{"formula": "cubic Sn6SiO8", "sg": "F-43m, cubic", "xc": "r2SCAN+rVV10", "computed widest gap near the Fermi level [eV]": 1.671, "computed gap between filled and empty levels [eV]": 1.671}
{"formula": "orthorhombic Rb3TaS2Se2", "sg": "Fmm2, orthorhombic", "case": "As dopant on a S site (As(S)), As doping level: 25%", "xc": "hybrid DFT (HSE06)", "computed widest gap near the Fermi level [eV]": 1.502, "computed gap between filled and empty levels [eV]": 0.858, "net spin moment of the cell [μB]": 1, "largest spin moment on one atom [μB]": 0.383}
{"formula": "orthorhombic In2GaBAs4", "sg": "Pmm2, orthorhombic", "case": "neutral interstitial O (O(i)), 32-atom simulation cell", "xc": "TPSSh", "computed widest gap near the Fermi level [eV]": 0.836, "computed gap between filled and empty levels [eV]": 0.836}
{"formula": "orthorhombic Cs2Au2SnS4", "sg": "Fddd, orthorhombic", "case": "neutral vacant S site (Va(S)), 36-atom simulation cell", "xc": "hybrid DFT (HSE06)", "computed widest gap near the Fermi level [eV]": 2.791, "computed gap between filled and empty levels [eV]": 2.791}
{"formula": "AcFePb2O6", "sg": "R3", "case": "Ge substituting for Pb (site 2 of 2), 1 in 6", "xc": "hybrid DFT (HSE06)", "computed widest gap near the Fermi level [eV]": 1.634, "computed gap between filled and empty levels [eV]": 1.634, "net spin moment of the cell [μB]": 15, "largest spin moment on one atom [μB]": 4.208}
{"formula": "AuAlS2", "sg": "C2/c", "case": "Hg substituting for Al, 12.5% Hg", "xc": "DFT (PBEsol)", "computed widest gap near the Fermi level [eV]": 0.559, "computed gap between filled and empty levels [eV]": 0.000}
{"formula": "trigonal YInSe3", "sg": "P3m1, trigonal", "xc": "PBEsol0", "computed widest gap near the Fermi level [eV]": 2.154, "computed gap between filled and empty levels [eV]": 2.154}
{"formula": "delafossite ScCuO2", "sg": "R-3m, rhombohedral", "case": "Al dopant on a Sc site (Al(Sc)), site fraction 1/7", "xc": "DFT (r2SCAN)", "computed widest gap near the Fermi level [eV]": 2.468, "computed gap between filled and empty levels [eV]": 2.468, "measured": "undoped ScCuO2 (3-layer polytype, R-3m): optical gap = 3.88 eV (powder, UV-vis absorption spectra)"}
{"formula": "trigonal MgZn2S2Se", "sg": "P3m1, trigonal", "case": "Cl dopant on a S site (Cl(S)) (site 4 of 4), site fraction 1/16", "xc": "hybrid DFT (HSE06)", "computed widest gap near the Fermi level [eV]": 2.633, "computed gap between filled and empty levels [eV]": 0.000}
{"formula": "orthorhombic InGa2P2Sb", "sg": "Imm2, orthorhombic", "case": "Se dopant on a P site (Se(P)) (next to 4 Ga), site fraction 1/10", "xc": "hybrid DFT (HSE06)", "computed widest gap near the Fermi level [eV]": 0.670, "computed gap between filled and empty levels [eV]": 0.000}
{"formula": "tetragonal PbPdF4", "sg": "I4/mcm, tetragonal", "xc": "hybrid DFT (HSE06)", "computed widest gap near the Fermi level [eV]": 3.045, "computed gap between filled and empty levels [eV]": 3.045}
{"formula": "monoclinic ordered GeS0.375Se0.5Te0.125", "sg": "Cm, monoclinic", "case": "P dopant on a Se site (P(Se)) (site 2 of 4), site fraction 1/12", "xc": "hybrid DFT (HSE06)", "computed widest gap near the Fermi level [eV]": 0.246, "computed gap between filled and empty levels [eV]": 0.000}